## tetragonal TlInTe2 in I4/mcm
DFT-r2SCAN results
volume: 34.1 Å³ per atom
lab value: volume = 32.38 Å³/atom (diffraction)

## Mg6TiAlB4 in P-6m2
DFT-r2SCAN results
volumetric mass density: 2.44 g/cm^3
energy above the convex hull of competing phases: 53 meV per atom
atomisation energy per atom: 3.88 eV per atom
N(EF): 0.30 per eV per atom

## KSmCu2As2 in P-3m1
DFT-r2SCAN results
remark: 4f moments left out
net magnetization: 0.00 μ_B/atom

## Cs2TlAlH6 in Fm-3m
a calculation of effective masses (r²SCAN on HSE06's structure, without spin-orbit coupling) results
minimum eigenvalue of the hole effective-mass tensor: 0.40 m_0
effective hole mass mh* along the direction of largest mass: 0.40 m_0
splitting between the top two valence bands at the VBM: 1.08 eV
smallest splitting between the lowest and next conduction bands near the conduction band minimum: 1.98 eV
minimum splitting between the top two valence bands near the VBM: 0.99 eV
larger of mean me* and mean mh* at the r²SCAN level: 0.55 m_0

## ordered GaSe0.75S0.25 in P3m1
DFT-HSE06 results
theoretical minimum direct band gap: 1.80 eV

## Lu6Be5F28 in I-4m2
a learned potential, harmonic, on a structure that the potential relaxed and DFT didn't results
lowest zone-center optical phonon frequency (MLIP, imaginary shown as negative): -27 1/cm
ω_max(Γ) (MLIP, no LO-TO splitting): 892 1/cm
minimum phonon frequency over cell-doubling q-points with a machine-learned interatomic potential (negative values denote imaginary frequencies): 10 1/cm
imaginary soft-mode frequency from an ML potential (most negative value, 0 if none): -27 1/cm
phonon ω_max (MLIP): 944 1/cm

## Li2Ti6O13 in C2/m
DFT-HSE06 results
net magnetization: 0.00 μ_B/atom

## LiLaTe2 in R-3m
r²SCAN+rVV10 results
volume: 31.5 Å³ per atom

## KTl2InF6 in Fm-3m
DFT-HSE06 results
remark: without LO-TO splitting
ω_max(Γ): 513 1/cm

## RaAu in Cmcm, wavelength: 633, thickness: 10
DFT-PBEsol results
CIELAB yellow-blue coordinate b*: 8
metric chroma (C*): 9
solar absorptance αs (flat surface): 47 %
light transmittance τv of a layer of thickness 10 nm under daylight illumination: 41 %
width of the hyperbolic energy window: 0.00 eV
633 nm reflectivity contrast between light polarizations: 8 points

## BaBiAuO2 in Cmcm
DFT-r2SCAN results
volumetric mass density: 8.39 g/cm^3
energy above the convex hull of competing phases: 118 meV per atom
atomisation energy per atom: 4.20 eV per atom

## (CF4)(ClF) in R3m
rev-vdW-DF2 results
volumetric mass density: 1.96 g/cm^3
energy above the convex hull of competing phases: 53 meV per atom

## VH2BO5 in P-1
DFT-r2SCAN results
volumetric mass density: 2.30 g/cm^3
energy above the convex hull of competing phases: 28 meV per atom
atomisation energy per atom: 5.31 eV per atom

## Na4CdAs2 in R-3m
DFT-HSE06 results
net magnetization: 0.00 μ_B/atom

## CaNi2Ge2 in I4/mmm
DFT-PBEsol results
theoretical band gap Eg: 0.00 eV

## Cs2HfF6 in Fm-3m
PBE0 results
theoretical minimum direct band gap: 9.98 eV
volumetric mass density: 4.45 g/cm^3

## LiCu in P4/mmm
DFT-r2SCAN results
volume: 12.5 Å³ per atom

## olivine-type Mg2SnSe4
DFT-r2SCAN results
volume: 25.4 Å³ per atom

## La2H5 in P4/nmm
r²SCAN+rVV10 results
formation energy from the elements: -0.72 eV per atom

## Y2Ru2Ge in Immm
DFT-r2SCAN results
solar absorptance αs (flat surface): 43 %
LSPR quality factor −ε′/ε″ (λ = 633 nm): 0.00
optical reflectance for 633 nm light: 50 %
light transmittance τv of a layer of thickness 10 nm under daylight illumination: 27 %
633 nm reflectivity contrast between light polarizations: 12 points
average interband ε2 from 800 to 2500 nm: 39.1

## LiZn3AsSe2 in Imm2
DD-RSH-CAM with spin-orbit coupling results
offset of the lowest direct gap above the band gap calculated with DD-RSH-CAM: 0.00 eV

## zircon-type ThGeO4, temperature: 300
Boltzmann equation in PET-MAD (on a structure that the potential relaxed and DFT didn't) results
Tr(κL)/3 at 300 K (BTE, ML interatomic potential): 9.90 W/mK
highest principal lattice thermal conductivity at 300 K from the Peierls–Boltzmann equation with a machine-learned force field: 12.20 W/mK
MLIP-BTE phonon thermal conductivity at 300 K, minimised over all directions: 8.80 W/mK
lattice thermal conductivity anisotropy ratio κ_max/κ_min at 300 K (BTE, machine-learned potential): 1.40
average lattice thermal conductivity without isotope scattering at 300 K from the Boltzmann transport equation with a machine-learned interatomic potential: 10.00 W/mK
avg. phonon linewidth/frequency (300 K, BTE, ML potential): 1.4 %

## YCuOS in P4/nmm
r²SCAN+rVV10 results
remark: without LO-TO splitting
ω_max(Γ): 559 1/cm

## Ba4SnS4F4 in I-42m
DFT-HSE06 results
theoretical band gap Eg: 3.79 eV